First-principles data

| crystal | symmetry | system | theory | bulk modulus [GPa] | lab value |
|---|---|---|---|---|---|
| NiPtHg$_{4}$ | P4/mmm, No. 123 | - | DFT-r2SCAN | 93 | - |
| TiTaCrB$_{6}$ | P$\bar{6}$m2, No. 187 | - | DFT-r2SCAN | 264 | - |
| alpha-PbO2-type germania | - | - | DFT-r2SCAN | 263 | bulk modulus = 256 GPa (powder, diamond-anvil X-ray diffraction) |
| CaAl$_{2}$ | P6/mmm, No. 191 | - | DFT-r2SCAN | 47 | CaAl2 (Fd-3m): bulk modulus = 47 GPa |
| Li$_{4}$PbO$_{4}$ (lithium orthoplumbate) | Cmcm, No. 63 | - | DFT-r2SCAN | 73 | - |
| orthorhombic palladium monosilicide | - | - | DFT-PBE | 151 | - |
| CsNaS | P4/nmm, No. 129 | - | DFT-r2SCAN | 23 | - |
| MgPdPtCu | F-43m | - | DFT-r2SCAN | 153 | - |
| Tl$_{2}$PbTe$_{2}$ | R$\bar{3}$m, No. 166 | - | r2SCAN+rVV10 | 29 | - |
| Li$_{3}$Ba$_{3}$Sn$_{2}$As | P$\bar{6}$m2, No. 187 | spin-paired calculation | DFT-r2SCAN | 29 | - |
| CsNa2BO3 | Pmmn | - | DFT-r2SCAN | 54 | - |
| Tl$_{2}$Pb$_{6}$Te$_{7}$ | Fm$\bar{3}$m, No. 225 | - | r2SCAN+rVV10 | 32 | - |
| Ni$_{11}$Ga$_{9}$ | P4/m, No. 83 | - | DFT-r2SCAN | 175 | - |
| cubic perovskite cesium lead trifluoride | - | - | DFT-r2SCAN | 46 | - |
| rock-salt scandium mononitride | Fm$\bar{3}$m, No. 225 | spin-paired calculation | DFT-r2SCAN | 213 | ScN (Fm-3m): bulk modulus = 221 GPa (powder, synchrotron XRD in a diamond anvil cell to 53.9 GPa) |
| BaAg$_{2}$SnSe$_{4}$ | I222, No. 23 | - | r2SCAN+rVV10 | 37 | - |
| HfO (hafnium monoxide) | P$\bar{6}$2m, No. 189 | - | DFT-r2SCAN | 225 | - |
| Zr$_{2}$HgS | R$\bar{3}$m, No. 166 | - | DFT-r2SCAN | 116 | - |
| ordered Cs$_{0.5}$K$_{0.5}$CrTe$_{2}$ | R$\bar{3}$m, No. 166 | - | DFT-r2SCAN | 35 | - |
| TlSbS2 | P21/c | - | DFT-r2SCAN | 19 | - |
| CuBeP | F$\bar{4}$3m, No. 216 | - | DFT-r2SCAN | 123 | - |
| FeSb2O6 | P42/mnm | - | r2SCAN+U | 197 | - |
| Pt$_{2}$PbBi | P$\bar{6}$m2, No. 187 | - | DFT-r2SCAN | 112 | - |
| TlHg$_{2}$Br$_{5}$ | P2$_{1}$/m, No. 11 | - | r2SCAN+rVV10 | 16 | - |